Calculated properties

LiSb2 (Cmcm); PBE+D3 (remark: doubtful); DOS near E_F (about ±0.2 eV) 0.395 states/eV per atom
Rb2CsScF6 (I4/m), under biaxial strain of +1.2% in the (110) plane; DFT-HSE06; computed band gap 8.0 eV
rhombohedral BiAlO3 (R3c), at 2.5 GPa; DFT-PBEsol (remark: doubtful); lattice parameter c 13.15 Å; vs experiment: BiAlO3 (R3c) at ambient pressure: a = 5.375, c = 13.391 Å (powder)
Ca3Y3Sn2 (Pmmm), same cell size and shape as Ca3La3Sn2; DFT-PBEsol; nearest-neighbor distance averaged over all atoms 3.471 Å; mean distance between the yttrium site and the 12 closest atoms 3.501 Å
GeI2, nanosheet; DFT-PBEsol; valence band maximum below the vacuum level 5.8 eV
ReSTe (R3m), under biaxial strain of +2% in the (0001) plane; PBE+D3(BJ); mean atomic volume 20 Å^3/atom; vs experiment: unstrained ReSTe (F-43m): volume 21.19 Å³/atom (diffraction)
MoSi2-type Cr2Al, +1% axial strain in the [110] direction; DFT-PBEsol; mean atomic volume 12 Å^3/atom
Mn2Fe3Ni7 (Fmmm), (001) plane strained biaxially by +1%, remaining dimensions unchanged; DFT-PBEsol; DOS near E_F (about ±0.4 eV) 1.133 states/eV per atom; electron spin polarization in an energy window around E_F -8.39 %; largest local magnetic moment (spin contribution) 2.839 Bohr magnetons; E_strain 2.985 meV per atom; mean in-plane normal stress in the tension-positive convention 4.440 GPa
ordered W0.5Mo0.5SeTe (P3m1), under biaxial strain of +0.75% in the (0001) plane; r2SCAN+rVV10; mean atomic volume 23 Å^3/atom
rutile (TiO2), under biaxial strain of -2% in the (001) plane; PET-OMat-S (machine-learned potential) (remark: without LO-TO splitting); highest-frequency Γ mode without LO–TO splitting 805 cm-1; vs experiment: unstrained TiO2 (rutile, P42/mnm): highest zone-centre phonon 826 cm⁻¹ (single crystal, B2g mode)
ordered In0.6Ga0.4P0.4As0.6 (R3m); PBE0; computed minimum vertical band gap 1.282 eV
WVN2 (P63/mmc); DFT-PBE; DOS near E_F (about ±0.2 eV) 0.278 states/eV per atom
ordered TiGa0.5Al0.5 (Cmmm), +1.5% axial strain in the [010] direction; DFT-PBE; d_max from Al to its first coordination shell 2.850 Å; ⟨ε_⊥⟩ -0.475 %
ordered Cd0.5Zn0.5Se0.5Te0.5 (P3m1), under biaxial strain of -0.5% in the (0001) plane; PET-OMat-S (machine-learned potential); lowest zone-center optical phonon frequency (negative if imaginary) 34.11 cm-1
ZnAl2P2I2 (P1); rVV10; computed band gap 0.9 eV
MgCd2SeTe2 (P3m1); HSE06@PBE; computed minimum vertical band gap 1.630 eV
Au5Cu (R32); PET-OMAD-S (machine-learned potential); enthalpy of formation 0.0 eV atom⁻¹
Mg2CdO3 (Immm); optB88-vdW; computed minimum vertical band gap 2.353 eV
ordered Ta0.25Nb0.75N (C2/m); DFT-r2SCAN; enthalpy of formation -1.2 eV atom⁻¹
ordered Sb2P1.5As1.5Al (P3m1), at 2 gigapascals; PBE+D3(BJ); volumetric strain -6.819 %
TlAlSSe (P4/mmm); DFT-PBE; mean atomic volume 23 Å^3/atom
Pt2BeSi (Fm-3m); DFT-PBE; mean atomic volume 13 Å^3/atom
MgZn2O3 (Imm2), under biaxial strain of +1.6% in the (001) plane; DFT-PBEsol; lattice parameter a 3.288 Å; length of lattice vector b 9.824 Å; lattice parameter c 4.406 Å; theoretical density 4.739 g/cc; nearest-neighbor distance averaged over all atoms 1.971 Å; shortest Mg–X distance (X in the first shell) 1.966 Å
Cs3AuTe (P63/mmc), at 4 gigapascals; DFT-PBEsol; computed minimum vertical band gap 0.296 eV